DFT results

DFT-PBEsol run on AgAu2Sn (F-43m) (remark: without LO-TO splitting) finished: top optical phonon = 122 cm⁻¹
MACE-MPA-0 (machine-learned potential) run on zinc-blende GaSb (F-43m), +1% uniaxial strain along [111] (remark: without LO-TO splitting) finished: top optical phonon = 198 cm⁻¹ [expt.: GaSb (F-43m): highest zone-centre phonon = 226 cm⁻¹ (by Raman scattering, on a bulk sample)]
PET-OMAD-S+D3(BJ) (machine-learned potential) run on WS2 (P63/mmc), -1% uniaxial strain along [11-20] (remark: without LO-TO splitting) finished: top optical phonon = 442 cm⁻¹ [expt.: unstrained WS2 (P63/mmc): highest zone-centre phonon = 438.3 cm⁻¹ (powder, 300 K, infrared reflectance)]
DFT-PBE run on Sn2GeSi (P3m1), at 4.5 GPa (remark: without LO-TO splitting) finished: top optical phonon = 354 cm⁻¹